DFT results

IrMo3Rh4 (Cmm2, No. 35); DFT-LDA; calculated band gap: 0.00 eV
C18H12Br4 (P-1, No. 2); rVV10 (remark: doubtful); mean electron effective mass: 0.61 m_e
Al4BaO7 (C2/c, No. 15), +1.2% uniaxial strain along [001]; rigid-ion Morse (force field); energy relative to the unstrained cell: 0.669 meV/atom; uniaxial stress, positive in tension: 1.374 GPa
Hf2VW3 (P4/mmm, No. 123); GGA-PBEsol; bulk modulus: 202 GPa
C10H16N2O2 (P-1, No. 2), at 1.5 GPa; rVV10; calculated smallest direct gap: 2.994 eV
Co5In2Ni (R3m, No. 160); HSE06 hybrid DFT; net magnetic moment: 1.34 μB/atom
Cd2Pb3S6Sn (P3m1, No. 156), on the lattice of Mg2Pb3SnS6; GGA-PBEsol; mean distance to the nearest neighbour: 2.811 Å; mean distance from the Cd site to its 6 nearest neighbours: 2.723 Å
Cu4Ti3 (I4/mmm, No. 139), +2.4% biaxial strain in the (001) plane; PBEsol+SOC; calculated band gap: 0.00 eV
NaS (Cmce, No. 64); GGA-PBEsol; density: 2.084 g/cm³; mean distance to the nearest neighbour: 2.466 Å; lattice constant a: 7.663 Å; lattice constant b: 7.808 Å; lattice constant c: 5.865 Å; mean distance from the S site to its first shell of neighbours: 2.145 Å; vs expt.: NaS (α, Na2O2 type, P-62m): density = 2.01 g/cm³
Co2Si (Fm-3m, No. 225); HSE06 hybrid DFT; calculated band gap: 0.00 eV; vs expt.: Co2Si (Pnma): band gap = 0 eV (metallic, no gap)
Ge2HfNb3Si2 (Pm, No. 6); r2SCAN meta-GGA; volume: 16.4 Å³/atom
GaAlBAs2P (P21); GGA-PBEsol (remark: doubtful: it relaxed to a cell whose proportions differ from the given one's by over 8%); energy relative to the C2 order: -0.152 meV/atom
Bi2GaHf3Zr3 (P-62m, No. 189); MACE-MPA-0 (machine-learned potential); lowest optical phonon at the zone centre (negative if imaginary): 63.49 cm⁻¹
CGaMo2 (P-6m2, No. 187); MACE-MPA-0 (machine-learned potential); lowest optical phonon at the zone centre (negative if imaginary): 96.72 cm⁻¹
HfS4Se6Sn4 (P3m1, No. 156), +2% biaxial strain in the (0001) plane; rev-vdW-DF2; volume: 25.3 Å³/atom
Zr3CN2 (P-6m2); r2SCAN meta-GGA; calculated band gap: 0.00 eV
Cu2Te (Cmcm, No. 63), -1% biaxial strain in the (010) plane; DFT-LDA; density of states within about 0.2 eV of the Fermi level: 0.432 states/eV per atom
HfHgS2 (R-3m); r2SCAN meta-GGA; calculated smallest direct gap: 0.603 eV
C4N5S3 (P-1), at 1 GPa; r2SCAN+D3(BJ); density of states within about 0.4 eV of the Fermi level: 0.171 states/eV per atom
Ni (Fm-3m), +1% biaxial strain in the (110) plane; OFR2; volume: 10.5 Å³/atom; vs expt.: unstrained Ni (Fm-3m): volume = 10.94 Å³/atom (diffraction)
As2Ba3O8 (R-3m, No. 166); r2SCAN meta-GGA (remark: doubtful: two programs disagree under PBEsol); hole mass (harmonic mean over directions): 2.324 m_e
NbO8TiV2 (P2/m, No. 10), at 2.5 GPa; MS-B86bl; net magnetic moment: 0.25 μB/atom
LuZn4 (I4/mmm); r2SCAN meta-GGA; bulk modulus: 84 GPa
Al3Ti5 (Cmmm, No. 65); PET-OMAD-S (machine-learned potential) (remark: without LO-TO splitting); highest zone-center phonon frequency: 309 cm-1
HfSi5N8 (I-4), +3% biaxial strain in the (001) plane, other dimensions held; HSE06 hybrid DFT; mean distance to the nearest neighbour: 1.783 Å; shortest distance from N to its first shell of neighbours: 1.732 Å; longest distance from N to its first shell of neighbours: 1.858 Å
GeSnTe3 (P-31m, No. 162); DFT-LDA; density of states within about 0.2 eV of the Fermi level: 0.398 states/eV per atom
AgHfZr2 (P4/mmm, No. 123), +2% biaxial strain in the (110) plane; r2SCAN meta-GGA; lattice constant a: 3.180 Å; lattice constant c: 8.588 Å; density: 8.971 g/cm³; mean distance to the nearest neighbour: 3.051 Å; shortest distance from Ag to its first shell of neighbours: 3.029 Å; longest distance from Ag to its first shell of neighbours: 3.180 Å
DyKO2 (R-3m, No. 166); HSE06 hybrid DFT; net magnetic moment: 1.25 μB/atom
CKN5O2 (Cc, No. 9); r2SCAN meta-GGA (remark: doubtful); hole mass (harmonic mean over directions): 3.695 m_e
HgS5Zn4 (I-4, No. 82); Stillinger-Weber (force field); lowest optical phonon at the zone centre (negative if imaginary): 90.90 cm⁻¹
AgBiCl6Cs2 double perovskite, -2.25% biaxial strain in the (001) plane, other dimensions held; GLLB-SC; mean electron effective mass: 0.37 m_e
C6H4N2O4 (P21/c, No. 14), at 1.5 GPa; SCAN+rVV10 (remark: doubtful); hole mass (harmonic mean over directions): 3.799 m_e